With PET-OMat-S (machine-learned potential), we obtain for cubic Mn3Ga [Fm-3m] (remark: not the ground state) a polycrystalline longitudinal sound velocity of 5.345 km/s, a transverse elastic wave velocity in the polycrystal of 2.754 km/s and a Debye characteristic temperature from elastic data of 400.5 K.
With EAM (force field), we obtain for L12 MgAg3 [Pm-3m] a polycrystalline longitudinal sound velocity of 3.764 km/s, a transverse elastic wave velocity in the polycrystal of 1.629 km/s and a Debye characteristic temperature from elastic data of 208.4 K.
Calculations on cubic HgTe [F-43m] with PET-MAD-S 1.6 (machine-learned potential) yield a polycrystalline longitudinal sound velocity of 2.556 km/s, a transverse elastic wave velocity in the polycrystal of 1.086 km/s and a Debye characteristic temperature from elastic data of 111.1 K. As measured, HgTe (F-43m) has a longitudinal speed of sound of 2.76 km/s (298 K) and a Debye temperature of 141.5 K.
With PET-MAD-S 1.6 (machine-learned potential), we obtain for LiRhIn2 [Fm-3m] a polycrystalline longitudinal sound velocity of 4.201 km/s, a transverse elastic wave velocity in the polycrystal of 2.163 km/s and a Debye characteristic temperature from elastic data of 281.4 K.
With GFN1-xTB (tight binding), we obtain for face-centered cubic Ir a polycrystalline longitudinal sound velocity of 4.167 km/s, a transverse elastic wave velocity in the polycrystal of 2.315 km/s and a Debye characteristic temperature from elastic data of 309.6 K. In experiments on it, the longitudinal speed of sound is 5.38 km/s (298 K), the transverse speed of sound is 3050 m/s (fcc) and the Debye temperature is 425 K (A1).
Calculations on TiNiGe [F-43m] (at the lattice parameters of TiNiSn) with SevenNet-0+D3(BJ) (machine-learned potential) yield a polycrystalline longitudinal sound velocity of 4.544 km/s, a transverse elastic wave velocity in the polycrystal of 2.374 km/s and a Debye characteristic temperature from elastic data of 308.3 K.
Calculations on B1 NbC with PET-OMat-S (machine-learned potential) yield a polycrystalline longitudinal sound velocity of 7.963 km/s, a transverse elastic wave velocity in the polycrystal of 4.434 km/s and a Debye characteristic temperature from elastic data of 652.6 K. As measured, NbC (Fm-3m) has a Debye temperature of 790 K (calorimetric, T³ term of the low-temperature heat capacity).
With PET-OMat-S (machine-learned potential), we obtain for Os2FeSn [Fm-3m] a polycrystalline longitudinal sound velocity of 4.648 km/s, a transverse elastic wave velocity in the polycrystal of 2.263 km/s and a Debye characteristic temperature from elastic data of 304.8 K.
With SevenNet-0 (machine-learned potential), we obtain for CsCl-type MnZn (remark: not the ground state) a polycrystalline longitudinal sound velocity of 3.724 km/s, a transverse elastic wave velocity in the polycrystal of 1.698 km/s and a Debye characteristic temperature from elastic data of 238.5 K.
With PET-OMat-S (machine-learned potential), we obtain for NiO [Fm-3m] (remark: not the ground state) a polycrystalline longitudinal sound velocity of 6.763 km/s, a transverse elastic wave velocity in the polycrystal of 3.735 km/s and a Debye characteristic temperature from elastic data of 586.4 K. Experimentally, NiO (Fm-3m) has a longitudinal speed of sound of 6.58 km/s (298 K), a transverse speed of sound of 3.68 km/s (293 K) and a Debye temperature of 579 K (298 K, from elastic constants, sound velocities).
With PET-OMat-S (machine-learned potential), we obtain for Fe [Fm-3m] a polycrystalline longitudinal sound velocity of 5.175 km/s, a transverse elastic wave velocity in the polycrystal of 3.332 km/s and a Debye characteristic temperature from elastic data of 500.1 K. When Fe (Im-3m) is measured, the longitudinal speed of sound is 5.85 km/s (293 K, isotropic solid) and the transverse speed of sound is 3224 m/s, or 3.224 km/s (293 K). When Fe (α, bcc, Im-3m) is measured, the Debye temperature is 467 K.
Calculations on PbSrTi2O6 [Fm-3m] with SevenNet-0 (machine-learned potential) yield a polycrystalline longitudinal sound velocity of 6.649 km/s, a transverse elastic wave velocity in the polycrystal of 3.749 km/s and a Debye characteristic temperature from elastic data of 536.5 K.
With PET-OMat-S (machine-learned potential), we obtain for Ti4Ni7Ge6 [Im-3m] a polycrystalline longitudinal sound velocity of 5.547 km/s, a transverse elastic wave velocity in the polycrystal of 2.782 km/s and a Debye characteristic temperature from elastic data of 390.1 K.
With rigid-ion Morse (force field), we obtain for MgTiO3 [Pm-3m] a polycrystalline longitudinal sound velocity of 9.269 km/s, a transverse elastic wave velocity in the polycrystal of 5.345 km/s and a Debye characteristic temperature from elastic data of 792.8 K. Measurements on MgTiO3 (R-3) find a Debye temperature of 687 K (from elastic constants, from the density and sound velocities measured by Liebermann). Measurements on MgTiO3 (ilmenite structure, R-3) find a longitudinal speed of sound of 8.38 km/s (polycrystal) and a transverse speed of sound of 4.49 km/s (polycrystal).
With MACE-MPA-0 (machine-learned potential), we obtain for KSrNbTaO6 [F-43m] a polycrystalline longitudinal sound velocity of 6.828 km/s, a transverse elastic wave velocity in the polycrystal of 3.815 km/s and a Debye characteristic temperature from elastic data of 532.8 K.
With MACE-MPA-0 (machine-learned potential), we obtain for L12 ZrIr3 [Pm-3m] a polycrystalline longitudinal sound velocity of 5.306 km/s, a transverse elastic wave velocity in the polycrystal of 3.065 km/s and a Debye characteristic temperature from elastic data of 403.0 K.
With GFN1-xTB (tight binding), we obtain for GaB3N2P2 [Cm] a polycrystalline longitudinal sound velocity of 8.435 km/s, a transverse elastic wave velocity in the polycrystal of 4.633 km/s and a Debye characteristic temperature from elastic data of 697.2 K.
Calculations on Nb4C3N [Pm-3m] with DFT-PBE yield a polycrystalline longitudinal sound velocity of 8.483 km/s, a transverse elastic wave velocity in the polycrystal of 4.997 km/s and a Debye characteristic temperature from elastic data of 738.1 K.
Calculations on HfN [Fm-3m] (on the lattice of InN) with PET-OMAD-S (machine-learned potential) yield a polycrystalline longitudinal sound velocity of 5.039 km/s, a transverse elastic wave velocity in the polycrystal of 3.051 km/s and a Debye characteristic temperature from elastic data of 431.7 K. Measurements on unstrained HfN (NaCl type, Fm-3m) find a Debye temperature of 291 K (298 K, diffraction, X-ray Debye-Waller factors).
Calculations on PbSiO3 [Pm-3m] with MACE-MPA-0 (machine-learned potential) yield a polycrystalline longitudinal sound velocity of 5.238 km/s, a transverse elastic wave velocity in the polycrystal of 2.820 km/s and a Debye characteristic temperature from elastic data of 425.1 K.
Calculations on MnHg [P4/mmm] (at the lattice parameters of PdHg) with DFT-PBE yield a polycrystalline longitudinal sound velocity of 3.218 km/s, a transverse elastic wave velocity in the polycrystal of 1.554 km/s and a Debye characteristic temperature from elastic data of 197.6 K.
With PET-OMat-S (machine-learned potential), we obtain for K2TlIn [F-43m] a polycrystalline longitudinal sound velocity of 1.926 km/s, a transverse elastic wave velocity in the polycrystal of 0.821 km/s and a Debye characteristic temperature from elastic data of 84.53 K.
Calculations on LiPbH3 [Pm-3m] with PET-MAD-S 1.6 (machine-learned potential) yield a polycrystalline longitudinal sound velocity of 3.635 km/s, a transverse elastic wave velocity in the polycrystal of 2.159 km/s and a Debye characteristic temperature from elastic data of 324.4 K.
Calculations on Ni3Zn [Pm-3m] with MACE-MPA-0 (machine-learned potential) yield a polycrystalline longitudinal sound velocity of 5.365 km/s, a transverse elastic wave velocity in the polycrystal of 2.778 km/s and a Debye characteristic temperature from elastic data of 410.6 K.
With DFT-PBE, we obtain for GaAlNAs [Pmm2] a polycrystalline longitudinal sound velocity of 5.964 km/s, a transverse elastic wave velocity in the polycrystal of 3.274 km/s and a Debye characteristic temperature from elastic data of 426.4 K.
With SevenNet-l3i5 (machine-learned potential), we obtain for Sr2TiPbO6 [Fm-3m] a polycrystalline longitudinal sound velocity of 6.027 km/s, a transverse elastic wave velocity in the polycrystal of 3.187 km/s and a Debye characteristic temperature from elastic data of 440.7 K.
With EAM (force field), we obtain for TiTaMo2 [Fm-3m] a polycrystalline longitudinal sound velocity of 5.495 km/s, a transverse elastic wave velocity in the polycrystal of 2.856 km/s and a Debye characteristic temperature from elastic data of 373.8 K.
Calculations on vacancy-ordered double perovskite Rb2SnBr6 [Fm-3m] with PET-OMat-S+D3(BJ) (machine-learned potential) yield a polycrystalline longitudinal sound velocity of 2.387 km/s, a transverse elastic wave velocity in the polycrystal of 1.270 km/s and a Debye characteristic temperature from elastic data of 130.3 K.
Calculations on rock-salt SnS [Fm-3m] with WC yield a polycrystalline longitudinal sound velocity of 4.563 km/s, a transverse elastic wave velocity in the polycrystal of 2.547 km/s and a Debye characteristic temperature from elastic data of 293.6 K. As measured, SnS (Pnma) has a longitudinal speed of sound of 3715 m/s (ultrasonic pulse echo), a transverse speed of sound of 1701 m/s, or 1.701 km/s (ultrasonic pulse echo) and a Debye temperature of 198 K (from elastic constants, ultrasonic pulse echo).
Calculations on L12 YIn3 with SevenNet-0 (machine-learned potential) yield a polycrystalline longitudinal sound velocity of 3.083 km/s, a transverse elastic wave velocity in the polycrystal of 1.274 km/s and a Debye characteristic temperature from elastic data of 146.4 K.
Calculations on double perovskite ScPb2SbO6 with SevenNet-0 (machine-learned potential) yield a polycrystalline longitudinal sound velocity of 5.466 km/s, a transverse elastic wave velocity in the polycrystal of 3.007 km/s and a Debye characteristic temperature from elastic data of 416.9 K.
Calculations on CsCl-type RuSi [Pm-3m] with DFT (LDA) yield a polycrystalline longitudinal sound velocity of 7.129 km/s, a transverse elastic wave velocity in the polycrystal of 3.706 km/s and a Debye characteristic temperature from elastic data of 537.0 K.